compound  space group  case  measured  functional  remark  result
tetragonal CaAl<sub>2</sub>Te<sub>4</sub>  I-4  -  -  r2SCAN+rVV10  -  volume 33.1 Å³/atom
triclinic Cu<sub>2</sub>ZnSnSe<sub>3</sub>S  P1  -  Cu2ZnSn(S0.25Se0.75)4 (alloy, kesterite, I-4): optical gap = 1.1 eV (film, solar cell absorber, S/(S+Se) ratio by EDS, external quantum efficiency)  HSE06  -  computed least direct gap 1.02 eV; density 5.33 g/cm³; energy above competing phases 4 meV/atom
defect chalcopyrite HgGa<sub>2</sub>S<sub>4</sub>  I-4  -  -  at 0 K, r2SCAN  -  largest clamped Pockels coefficient r 5.85 pm/V; largest clamped n³r 87.5 pm/V; clamped n³r over the permittivity along the field in the best direction 7.80 pm/V
triclinic Ga<sub>3</sub>Po<sub>2</sub>Br<sub>5</sub>  P1  -  -  r2SCAN+rVV10  -  energy of formation -0.66 eV/atom
monoclinic KTl<sub>3</sub>PbS<sub>3</sub>  Cc  -  -  r2SCAN  -  net moment 0.00 μB/atom
cubic ZnTe  -  -  band gap = 2.26 eV (298 K)  G₀W₀@r2SCAN  -  least direct gap by G0W0 from r2SCAN 2.55 eV; excess of the least direct gap over the band gap by G0W0 from r2SCAN 0.00 eV
trigonal Li<sub>3</sub>AlW<sub>2</sub>O<sub>9</sub>  P3c1  -  -  r2SCAN  without LO-TO splitting  top optical phonon 935 cm-1
orthorhombic Na<sub>2</sub>AgAs  Cmcm  -  -  r2SCAN+rVV10  -  net moment 0.00 μB/atom
orthorhombic SnClF  Pnma  -  -  HSE06  -  computed band gap 4.24 eV
Na2TiO3  C2/m  -  -  r2SCAN  -  static permittivity 43.5
orthorhombic K<sub>2</sub>NiTe<sub>2</sub>  Immm  -  -  r2SCAN+rVV10  -  net moment 0.00 μB/atom
tetragonal KAlH<sub>4</sub>  I4<sub>1</sub>/a  -  -  the Bethe-Salpeter equation (on r2SCAN's bands)  -  binding energy of the lowest singlet exciton by the Bethe-Salpeter equation 1.148 eV; height of the first bright exciton above the lowest singlet 115 meV; total oscillator strength of the first bright exciton 4.74 per nm³; best-polarised oscillator strength of the first bright exciton 7.1 per nm³; height of the lowest singlet exciton above the lowest triplet 489.1 meV
ZnNi(CN)4  P4/nmm  -  -  r2SCAN  -  static permittivity 3.8
hexagonal La<sub>3</sub>Co  P-6m2  -  -  r2SCAN+rVV10  -  energy of formation 0.19 eV/atom
RbGeCl3  Pna21  -  RbGeCl3 (P21/m): optical gap = 3.9 eV (powder, UV-visible absorption edge)  HSE06  -  computed least direct gap 3.59 eV
ZrHCl  R-3m  -  -  r2SCAN  -  volume 15.8 Å³/atom
Ti2MoAl  Fm-3m  -  -  PBEsol  -  density 5.84 g/cm³; states at Fermi level 0.79 per eV per atom
cubic La<sub>3</sub>Ir<sub>4</sub>Zn<sub>4</sub>  I-43m  -  -  PBE  -  volume 21.2 Å³/atom
monoclinic Cd<sub>2</sub>ZnTeO<sub>6</sub>  P2<sub>1</sub>/c  -  -  r2SCAN+rVV10, averaged at 300 K  -  mean hole mass 3.75 mₑ
Ca2PdH5  I4mm  -  -  r2SCAN+rVV10  -  volume 11.0 Å³/atom
trigonal YCuTe<sub>2</sub>  P3m1  -  -  DD-r2SCANH with spin-orbit coupling  -  excess of the least direct gap over the band gap by DD-r2SCANH 0.98 eV
tetragonal CaMgBi<sub>2</sub>  P4/nmm  -  -  r2SCAN  -  volume 30.0 Å³/atom
orthorhombic CsCdP  Cmcm  -  -  r2SCAN+rVV10  -  volume 36.3 Å³/atom
trigonal LiAg<sub>2</sub>  P-3m1  -  -  PBEsol  -  phonon-limited resistivity at 300 K 3.9 μΩ cm
rhombohedral HoCuSnCl<sub>6</sub>  R-3  -  -  r2SCAN  -  electronic permittivity 3.38; lowest optical vibration at Γ 18 cm⁻¹; highest vibration at Γ, with the longitudinal shift 301 cm⁻¹; mean frequency of the polar vibrations 94 cm⁻¹
trigonal Ti<sub>2</sub>CSb<sub>2</sub>  P-3m1  -  -  a learned potential, on a structure that the potential relaxed and DFT didn't  -  volume by a learned potential, on a structure that it relaxed and DFT didn't 18.11 Å³ per atom; formation energy by a learned potential, on a structure that it relaxed and DFT didn't -0.589 eV per atom; energy above rivals by a learned potential, on a structure that it relaxed and DFT didn't 56 meV per atom
HfTiO4  P2/c  temperature: 300  -  r2SCAN  -  lattice thermal conductivity in its best direction at 300 K by the Boltzmann equation in r2SCAN 5.99 W/(m K); mean lattice thermal conductivity with one isotope of each element at 300 K by the Boltzmann equation in r2SCAN 4.77 W/(m K); share of the heat-carrying phonons' scattering that is by four-phonon collisions at 300 K by the Boltzmann equation in r2SCAN 4 %; free path beyond which half of the heat is carried at 300 K by the Boltzmann equation in r2SCAN 8.4 nm
triclinic SbI<sub>3</sub>Cl<sub>8</sub>  P-1  -  -  G₀W₀@r2SCAN (with r2SCAN's spin-orbit coupling added)  -  computed least direct gap by G0W0 with spin-orbit coupling 3.06 eV; computed excess of the least direct gap over the band gap by G0W0 with spin-orbit coupling 0.02 eV
cubic Li<sub>2</sub>CuSb  F-43m  -  -  r2SCAN  without LO-TO splitting  top optical phonon 360 cm-1
CuAl2-type CuIn2  I4/mcm  -  -  r2SCAN  -  energy of formation -0.03 eV/atom
ZrNI  R-3m  -  -  HSE06  -  computed least direct gap 2.76 eV
rhombohedral ThZnAsN  R-3m  -  -  r2SCAN  -  density 8.37 g/cm³; energy above competing phases -163 meV/atom; cohesive energy 5.08 eV/atom